We ran vdW-DF-cx on TaGeSi in #107 and found that its calculated bandgap energy is 0.00 eV. In the lab, TaGeSi (phase not stated) shows a band gap of 0 eV (metallic, no gap).
When AgNO3 in R3c (-1% uniaxial strain along [0001]) is calculated with MACE-MPA-0+D3(BJ) (machine-learned potential) (remark: doubtful: it relaxed to a cell whose proportions differ from the given one's by over 8%), the average volume per atom is 12.9 Å^3/atom. Measurements on unstrained AgNO3 (Pbca) find a volume of 12.97 Å³/atom (diffraction).
We ran rVV10 on GaKSSe in #187 and found that its average volume per atom is 29.1 Å^3/atom.
We ran DFT-PBE on Ru$_{2}$GeSi in #4 (same cell size and shape as Co$_{2}$GeSi) and found that its mean NN distance is 2.344 Å and its average of the 13 shortest interatomic distances from the Ru site is 2.594 Å.